DFT results

When BaScSiF (P4/nmm) (+1.5% biaxial strain in the (100) plane, other dimensions held) is calculated with HISS (remark: without LO-TO splitting), the highest optical phonon frequency at Γ is 321 cm^-1.

When Al (Fm-3m) (+1.12% shear strain between [001] and [110]) is calculated with DFT (r2SCAN), the average nearest-neighbor distance is 2.813 Å, the smallest first-neighbour distance of aluminum is 2.813 Å and the longest center-to-vertex distance in the Al coordination polyhedron is 2.836 Å.

We ran hybrid DFT (HSE06) on Pb₅SnTe₆ (P3̄1m) and found that its E_f is -0.39 eV/atom.

When PtZrGe (F4̄3m) ((001) plane strained biaxially by -4.5%, remaining dimensions unchanged) is calculated with hybrid DFT (HSE06), the calculated minimum direct band gap is 2.476 eV.

We ran DFT-PBEsol on NbPtSi2 (P4/nmm) and found that its elastic tensor component C33 is 274.8 GPa, its elastic tensor component C44 is 103.9 GPa, its Poisson's ratio (Hill) is 0.261, its longitudinal wave speed cL in a polycrystal is 5.864 km/s, its transverse elastic wave velocity in the polycrystal is 3.333 km/s and its elastic-constant Debye temperature TD is 447.0 K.

We ran DFT (LDA) on GaAlZn₃CdNa₂Te₈ (P1) and found that its E_f is -0.48 eV/atom.

When FeRuHfSc (F4̄3m) is calculated with hybrid DFT (HSE06), the DOS near EF (about ±0.2 eV) is 0.411 states/eV per atom, the average electron speed at the Fermi level is 6.821 10⁵ m/s, the GH is 97.95 GPa, the E_Hill is 245.8 GPa, the elastic tensor component C11 is 332.8 GPa and the elastic tensor component C12 is 84.13 GPa.

When SnCu₂SiO₆ (Pmm2) is calculated with PBEsol+U (remark: not the ground state; doubtful: it relaxed to a cell whose proportions differ from the given one's by over 8%), the cell volume per atom is 11.7 Å³ per atom.

We ran PET-OMat-S (machine-learned potential) on PbPtF₆ (R3̄) and found that its cell volume per atom is 17.2 Å³ per atom.

When Ru₃ZrB (Pm3̄m) is calculated with rev-vdW-DF2, the cell volume per atom is 13.9 Å³ per atom.

We ran AM05 on BaZnSbH (P3m1) and found that its calculated minimum direct band gap is 1.259 eV.

When manganese gallium selenide (I4̄2m) is calculated with PBEsol0, the cell volume per atom is 24.2 Å³ per atom. When MnGa2Se4 (I-4) is measured, the volume is 24.76 Å³/atom (diffraction).